{"compound": "ScGaAl2O6", "space_group": "R3", "system": "+4.5% biaxial strain in the (0001) plane", "method": "GGA-PBEsol", "average volume per atom [Å³/atom]": 10}
{"compound": "V6Ni7Si2", "space_group": "Fd-3m", "method": "GGA-PBE", "average volume per atom [Å³/atom]": 12}
{"compound": "MgCdS2", "space_group": "R3m", "system": "(10-10) biaxial strain, ε = -3%", "method": "MACE-MPA-0 (machine-learned potential)", "average volume per atom [Å³/atom]": 24}
{"compound": "NdLa", "space_group": "R-3m", "system": "(0001) biaxial strain, ε = -1.5%", "method": "MACE-MPA-0 (machine-learned potential)", "average volume per atom [Å³/atom]": 35}
{"compound": "MgCd3S3Se", "space_group": "R3m", "method": "PET-OMat-S (machine-learned potential)", "average volume per atom [Å³/atom]": 26}
{"compound": "Ge3Si", "space_group": "P-3m1", "system": "-0.8% uniaxial strain along [0001]", "method": "GFN1-xTB (tight binding)", "average volume per atom [Å³/atom]": 24}
{"compound": "InGa5AlSb7", "space_group": "R3m", "system": "(10-10) biaxial strain, ε = +1.6%", "method": "PET-MAD-S 1.6 (machine-learned potential)", "average volume per atom [Å³/atom]": 30}
{"compound": "Fe2CoNi", "space_group": "R-3m", "method": "SevenNet-0 (machine-learned potential)", "average volume per atom [Å³/atom]": 11}
{"compound": "Pb2ZrSnO6", "space_group": "R3m", "system": "uniaxial [0001] strain of -2.25%", "method": "CHGNet 0.3.0+D3(BJ) (machine-learned potential)", "average volume per atom [Å³/atom]": 14}
{"compound": "Cd2SSe", "space_group": "Pm", "system": "uniaxial [100] strain of -1.5%", "method": "PET-MAD-S 1.6 (machine-learned potential)", "average volume per atom [Å³/atom]": 27}
{"compound": "HfTi2VO8", "space_group": "Pmmm", "system": "+1% uniaxial strain along [001]", "method": "GGA-PBE", "average volume per atom [Å³/atom]": 11}
{"compound": "HgTe", "space_group": "P3221", "observed": "HgTe (F-43m): volume = 33.85 Å³/atom (diffraction)", "method": "PET-OMAD-S (machine-learned potential)", "average volume per atom [Å³/atom]": 30}
{"compound": "Mg2SnSiAs4", "space_group": "I-4", "method": "SevenNet-0 (machine-learned potential)", "average volume per atom [Å³/atom]": 26}
{"compound": "Sn2GeSi", "space_group": "P-4m2", "system": "at 1.5 gigapascals", "method": "PET-MAD-S 1.6 (machine-learned potential)", "average volume per atom [Å³/atom]": 27}
{"compound": "cubic perovskite CsCaCl3", "space_group": "Pm-3m", "system": "+3% biaxial strain in the (110) plane", "method": "r²SCAN+rVV10", "average volume per atom [Å³/atom]": 32}
{"compound": "TlBiS2", "space_group": "R-3m", "system": "at 1 gigapascals", "observed": "TlBiS2 (R-3m) at ambient pressure: volume = 26.59 Å³/atom (295 K, diffraction)", "method": "r²SCAN", "average volume per atom [Å³/atom]": 27}
{"compound": "Ta4Ru2N3", "space_group": "C2/m", "method": "GGA-PBEsol", "average volume per atom [Å³/atom]": 13}
{"compound": "AlCu", "space_group": "R-3m", "observed": "AlCu (C2/m): volume = 14.03 Å³/atom (diffraction)", "method": "EAM (force field)", "remark": "doubtful: it relaxed to a cell whose proportions differ from the given one's by over 8%", "average volume per atom [Å³/atom]": 14}
{"compound": "Na4PNBr2", "space_group": "P3m1", "method": "GGA-PBE", "average volume per atom [Å³/atom]": 24}
{"compound": "RuCo", "space_group": "C2/m", "system": "uniaxial [010] strain of +2.25%", "method": "GGA-PBE", "average volume per atom [Å³/atom]": 12}
{"compound": "AuCuIn2Sn6", "space_group": "C2", "method": "PET-OMat-S (machine-learned potential)", "average volume per atom [Å³/atom]": 25}
{"compound": "WAl2", "space_group": "Fm-3m", "method": "revTPSS", "average volume per atom [Å³/atom]": 18}
{"compound": "SrMnPbBi", "space_group": "I4/mmm", "method": "LDA", "remark": "not the ground state", "average volume per atom [Å³/atom]": 27}
{"compound": "InGaSe2", "space_group": "R3m", "method": "PBE+D4", "average volume per atom [Å³/atom]": 27}